Zr3SnO7 (P21) (gap: HSE06) was studied in the Bethe-Salpeter equation (on r2SCAN's bands), where its BSE binding energy of the lowest singlet exciton equals 0.718 eV, its offset above S_1 of the lowest singlet exciton that is not optically dark equals 204 meV and its singlet–triplet energy gap ΔE_ST equals 406.7 meV.
the (001) PbCl2-type calcium fluoride surface was studied in r2SCAN, where its surface energy σ equals 0.66 J m-2. When CaF2 (Fm-3m) is measured, the surface energy is 0.45 J/m² (experimental).
Within r2SCAN, Y6CuBi2 (P-62m) (no spin) is found to have a B_0 of 58 GPa.
Zr6Hf3N (Cmc21) was studied in r2SCAN, where its E_form equals -0.41 eV atom⁻¹.
Within G0W0@r2SCAN, rorisite (calcium fluorochloride) is found to have a calculated G0W0+SOC direct band gap of 9.35 eV and a calculated G0W0+SOC direct–fundamental gap difference of 0.00 eV.
Ti4MoCo (Cmmm) was studied in r2SCAN, where its magnetization M equals 0.53 Bohr magnetons per atom.
the (001) ThTl2Te3 surface (P21/m) was studied in r2SCAN+rVV10, where its surface energy σ equals 0.23 J m-2.
the (10-17) ZnK4As2 surface (R-3m) was studied in r2SCAN+rVV10, where its surface energy σ equals 0.33 J m-2.
InGa3O6 (P-1) was studied in HSE06, where its calculated E_g (direct) equals 3.78 eV. When In0.5Ga1.5O3 (alloy, monoclinic beta-Ga2O3 type (dominant), C2/m) is measured, the band gap is 4.55 eV (film).
The neutral O vacancy (V_O) in Nb8La3O24 (C2/m) was studied in r2SCAN, where its ΔM_tot per vacancy equals 0.00 Bohr magnetons.
praseodymium orthovanadate (PrVO4) (I41/amd) was studied in r2SCAN, where its ε_inf equals 3.89, its minimum optical phonon frequency at q = 0 equals 84 1/cm and its max. Gamma-point phonon frequency (incl. LO/TO splitting) equals 951 1/cm.
Within HSE06, as a correction to r2SCAN+rVV10, the (110) tetragonal strontium hafnate surface (remark: from the mean of two faces 1.5 eV apart; about 1.8 eV more on a face of like energy; the crystal distorts in a learned potential) is found to have an ionization energy I from DFT-HSE06 of 6.00 eV and an EA (HSE06, most stable surface) of 0.24 eV.